Q: What does DFT (PBEsol) give for Ba$_2$CaTaO$_6$ in C2/m, monoclinic (+1% isotropic strain within the (001) plane)?
A: The volume per atom is 15.2 Å³ per atom.

Q: What does HSE06+D3(BJ) give for C2H8IN in C2/m (at 1.5 GPa)?
A: The volume per atom is 10.0 Å³ per atom.

Q: What does DFT (PBEsol) give for TaCrAl6 in P4/mmm?
A: The density is 5.518 g cm⁻³, the mean nearest-neighbor separation is 2.684 Å, the cell parameter a is 3.796 Å, the c lattice constant is 8.248 Å and the mean Ta-site bond distance (CN = 12) is 2.805 Å.

Q: What does DFT (r2SCAN) give for Cu$_4$Zn$_5$ in I4/mmm, tetragonal (+2% isotropic strain within the (001) plane)?
A: The relative change in the (001) interplanar spacing is -3.146 %.

Q: What does MS2 give for GeSi$_5$ in P2/c, monoclinic?
A: The harmonic mean of the directional hole effective masses is 0.255 m0.

Q: What does MACE-MPA-0 (machine-learned potential) give for Sc5Ag4Cd in P4/mmm?
A: The stiffness matrix element C44 is 48.18 GPa, the Poisson's ratio (Hill) is 0.293, the v$_L$ (polycrystal) is 4.324 km s⁻¹, the polycrystalline transverse sound velocity is 2.340 km s⁻¹ and the Debye temperature derived from elastic moduli is 282.7 K.

Q: What does DFT (r2SCAN) give for Ca$_2$Pd$_3$AgIn$_4$ in P-4m2, tetragonal?
A: The density is 7.108 g cm⁻³, the mean nearest-neighbor separation is 2.807 Å, the cell parameter a is 4.336 Å, the c lattice constant is 12.01 Å and the average distance from the In site to the atoms in its nearest-neighbour shell is 2.733 Å.

Q: What does hybrid DFT (HSE06) give for Co2NiMoO6 in R3 (remark: doubtful)?
A: The highest spin moment of any atom is 2.597 Bohr magnetons.

Q: What does vdW-DF2 give for Au2SnSb in P-6m2 (remark: doubtful)?
A: The average band velocity magnitude at E$_F$ is 6.824 10⁵ m/s.

Task: estimate the DD-r²SCANH result for beta-tellurium dioxide in Pbca, orthorhombic (under uniaxial strain of +1.6% in the [001] direction).
Answer: calculated lowest direct bandgap 4.130 eV
When unstrained TeO2 (Pbca) is measured, the optical gap is 3.7 eV (optical absorption).

Task: estimate the DFT (PBEsol) result for Fe$_5$Si in C2/m, monoclinic (FM state).
Answer: calculated band gap 0.00 eV

Task: estimate the DFT (PBEsol) result for ErPtO$_2$ in R-3m, rhombohedral (constrained to the ErNiO$_2$ lattice).
Answer: magnetic moment per atom 0.80 μB per atom

Q: What does DFT (r2SCAN) give for dimolybdenum boride in I4/mcm, tetragonal (constrained to the Mn$_2$B lattice)?
A: The DOS within ~0.2 eV of E$_F$ is 0.454 states/eV per atom.

Q: What does MS0 give for AgCu2O4 in Imma?
A: The DOS within ~0.4 eV of E$_F$ is 0.412 states/eV per atom.

Task: estimate the DFT (r2SCAN) result for In$_2$Al$_4$P$_3$Sb$_3$ in P3m1, trigonal (remark: doubtful: the gap is so narrow that the bands may be crossed or inverted).
Answer: calculated band gap 0.02 eV

Q: What does PET-OMat-S (machine-learned potential) give for Ru$_6$Al$_5$Sn in Cmmm, orthorhombic?
A: The enthalpy of formation is -0.53 eV/atom.